dititanium trioxide (Ti₂O₃) (space group C2/m)
functional: r2SCAN+U
net magnetization: 0.0 Bohr magnetons per atom

RbCrCl₃ (space group Pm3̄m)
functional: r2SCAN+rVV10
net magnetization: 0.8 Bohr magnetons per atom

V2OI2 (space group I4/mmm)
functional: r2SCAN+rVV10
net magnetization: 0.0 Bohr magnetons per atom

Fe₇Pd (space group Im3̄m)
functional: r2SCAN
net magnetization: 2.5 Bohr magnetons per atom

TiW₃ (space group Fm3̄m)
functional: PBE
net magnetization: 0.0 Bohr magnetons per atom

KLiS₂O₇ (space group P2)
functional: HSE06
net magnetization: 0.0 Bohr magnetons per atom

Ruddlesden–Popper Cs₂PbI₂Cl₂
functional: HSE06
net magnetization: 0.0 Bohr magnetons per atom

Sr₂NiFeO₆ (space group P4/mmm)
functional: r2SCAN
net magnetization: 0.4 Bohr magnetons per atom
measured: SrFe0.5Ni0.5O3 (alloy, Pm-3m): saturation moment per atom = 0.36 μB (5 K, SQUID magnetometry)

CsNaO (space group P4/nmm)
functional: PBE
net magnetization: 0.0 Bohr magnetons per atom

LiPbF₃ (space group R3c)
functional: PBE
net magnetization: 0.0 Bohr magnetons per atom

ThFe₂ (space group Fd3̄m)
functional: r2SCAN
net magnetization: 1.3 Bohr magnetons per atom

RbCoO₂ (space group P2₁/c)
functional: r2SCAN+U
net magnetization: 0.0 Bohr magnetons per atom

NaSiB (space group P63/mmc)
functional: r2SCAN+rVV10
net magnetization: 0.0 Bohr magnetons per atom

full-Heusler Co₂FeGe
functional: PBE
net magnetization: 1.4 Bohr magnetons per atom
measured: saturation moment per atom = 1.425 μB (full-Heusler)

Zr₂Cu₆P₅ (space group I4/mmm)
functional: r2SCAN
net magnetization: 0.0 Bohr magnetons per atom

CaY₂As₂ (space group P4/mbm)
functional: PBE
net magnetization: 0.0 Bohr magnetons per atom

KNaFeO₃ (space group C2/c)
functional: r2SCAN+U
net magnetization: 0.0 Bohr magnetons per atom

MgB2C2 (space group P-3m1)
functional: r2SCAN
net magnetization: 0.0 Bohr magnetons per atom

Na4SiSe4 (space group P-421c)
functional: r2SCAN+rVV10
net magnetization: 0.0 Bohr magnetons per atom

BaC₆ (space group P6₃/mmc)
functional: r2SCAN+rVV10
net magnetization: 0.0 Bohr magnetons per atom

LiCrVF₆ (space group P3̄1c)
functional: r2SCAN+U
net magnetization: 0.7 Bohr magnetons per atom

CsNbI₃ (space group P6̄m2)
functional: r2SCAN+rVV10
net magnetization: 0.0 Bohr magnetons per atom

YCr2Si2 (space group I4/mmm)
functional: PBE
net magnetization: 0.0 Bohr magnetons per atom

Ba₂Ga₃Si (space group P6̄m2)
functional: r2SCAN
net magnetization: 0.0 Bohr magnetons per atom